Within DFT (PBEsol), EuTiO3 in Pm-3m is found to have an isotropic shear modulus of 107 GPa, an effective isotropic Young modulus Y of 272 GPa, an aggregate Poisson's ratio of 0.266, a single-crystal elastic constant C11 of 367 GPa, a single-crystal elastic constant C12 of 107 GPa and a single-crystal elastic constant C13 of 107 GPa. In the lab, EuTiO3 (Pm-3m) shows a Young's modulus of 280 GPa (from the resonant ultrasound elastic moduli of Li et al.), a C11 of 307.2 GPa (cubic perovskite, single crystal, 288 K, resonant ultrasound spectroscopy) and a C12 of 107.1 GPa (at 288 K, by resonant ultrasound spectroscopy, on a single crystal).
Within vdW-DF3-opt2, CuAs2O4 in P42/mbc is found to have a single-crystal elastic constant C33 of 141 GPa, a single-crystal elastic constant C44 of 7.6 GPa and a single-crystal elastic constant C66 of 24.2 GPa.
Cs2NaBiCl6 in Fm-3m was studied in optB86b-vdW, where its cell volume per atom equals 32 Å³/atom. When it is measured, the volume is 31.87 Å³/atom (298 K, diffraction).
Within HSE06+D3, cubic La2O3 is found to have a formation energy of -3.6 eV/atom. Experimentally, La2O3 (trigonal, P-3m1) has a formation enthalpy of -1793 kJ/mol.
beta-brass (CuZn) in Pm-3m was studied in PBE+D3, where its cell volume per atom equals 12 Å³/atom. Experimentally, it has a volume of 12.77 Å³/atom (diffraction).
Within MS2, Ruddlesden–Popper Sr3Ti2O7 in I4/mmm is found to have a formation energy of -3.2 eV/atom.
Within r2SCAN+rVV10, hexagonal perovskite Ba5Nb4O15 is found to have a calculated E_gap of 3.2 eV. Measurements on Ba5Nb4O15 (P-3m1) find a band gap of 3.59 eV (powder, UV-vis diffuse reflectance).
Rb2AgVS4 in Fddd (geometry from r2SCAN plus rVV10 nonlocal correlation) was studied in PBEsol-1/2, where its calculated minimum direct band gap equals 1.94 eV.
Ni2NbSn in Fm-3m was studied in rev-vdW-DF2, where its a equals 6.163 Å. When Ni2NbSn (Fm-3m) is measured, a = 6.157 Å (experimental value quoted from Waki et al.).
Within DFT-LDA, tetragonal USi2 is found to have a formation energy of -0.3 eV/atom. In the lab, it shows a formation enthalpy of -131 kJ/mol (direct-reaction calorimetry).
Within hybrid DFT (HSE06), orthorhombic GdMnO3 is found to have a TD of 478 K. Experiment gives GdMnO3 (Pnma) a Debye temperature of 474 K (orthorhombic, 300 K).
Within r2SCAN+rVV10, K2CuIn3Se6 in C2/c is found to have a formation energy of -0.9 eV/atom.
Bi2Fe4O9 in Pbam was studied in vdW-DF-cx, where its formation energy equals -1.3 eV/atom.
Within revPBE+D3, Gd2O3 in Ia-3 is found to have a local spin moment on Gd of 6.79 μ_B.
wurtzite-stannite Cu2ZnSiS4 was studied in RPBE, where its formation energy equals -0.5 eV/atom.
demicheleite-(Br) (BiSBr) was studied in revPBE (remark: it relaxed far from the starting structure), where its formation energy equals -0.5 eV/atom. In experiments on it, the formation enthalpy is -0.581 eV per atom (give or take 0.02, at 298 K, from decomposition pressures).